1. CsGeBiI₆ (P312): PBEsol elastic constant C33 8.54 GPa, elastic constant C44 4.07 GPa, Hill-averaged Poisson ratio 0.349, longitudinal acoustic velocity (polycrystalline average) 1.756 km/s, isotropic aggregate VS 0.845 km/s, θD from elastic constants 77.22 K
2. CaY₃Al₈ (R3m), (0001)-plane biaxial strain: -3%: r2SCAN mean atomic volume 19.5 Å3/atom
3. Sr₂Zn₃Ga₄Pb (P4̄m2), under uniaxial strain of -0.8% in the [110] direction: PBEsol mean atomic volume 21.4 Å3/atom
4. A15 Cr₃Si, (001)-plane biaxial strain: +2%: WC DOS near EF (about ±0.2 eV) 0.706 states/eV per atom
5. C4H6Cl10Si4 (P-1): rVV10 CBM effective mass 0.82 mₑ
6. Mg5Ni6Al (Immm): MACE-MPA-0 (machine-learned potential) isotropic shear modulus μ (Hill approximation) 40.05 GPa, Young's modulus (Voigt–Reuss–Hill average) 105.1 GPa, Hill-averaged Poisson ratio 0.312, longitudinal acoustic velocity (polycrystalline average) 5.394 km/s, isotropic aggregate VS 2.820 km/s, θD from elastic constants 392.0 K
7. Fe3Pt2Ni (C2/m), at 3 GPa: HSE06 mean atomic volume 13.4 Å3/atom
8. γ-nitrogen (N): LDA calculated VBM–CBM gap 6.04 eV; vs observed: N2 (Pa-3): optical gap = 8.5 eV (film, 6 K, VUV absorption)
9. In₄Al₂NAs₅ (P3m1), (0001)-plane biaxial strain: -1%: PBE0 (remark: doubtful: the run may have ended in a false, metastable or unconverged electronic or spin state) calculated minimum direct energy gap 0.582 eV
10. 8H-SiC (P63mc), -2.4% biaxial strain in the (11-20) plane, other dimensions held: WC calculated minimum direct energy gap 2.758 eV; vs observed: unstrained SiC (cubic, F-43m): smallest direct gap = 6.0 eV (300 K)
11. IrCo₂Ni₈ (C2/m), under uniaxial strain of -1% in the [010] direction: PBEsol mean atomic volume 10.7 Å3/atom
12. FeCoZn (P3m1): PET-OMat-S (machine-learned potential) (remark: without LO-TO splitting) highest optical phonon frequency at Γ 273 cm⁻¹
13. Cu₄Al (P2₁3), (110)-plane biaxial strain: -2%: r2SCAN total energy per atom referenced to zero strain 7.750 meV atom⁻¹, mean in-plane stress σ∥ (positive = tensile) -4.901 GPa
14. HfPd₆Al (Amm2): PET-MAD-S 1.6 (machine-learned potential) mean atomic volume 15.2 Å3/atom
15. YGa (Cmcm), under uniaxial strain of -1% in the [100] direction: HSE06 mean atomic volume 24.0 Å3/atom; vs observed: unstrained YGa (Cmcm): volume = 23.79 Å³/atom (diffraction)
16. Ti₄SnC₂Se (P6̄m2): TM E_form -1.03 eV per atom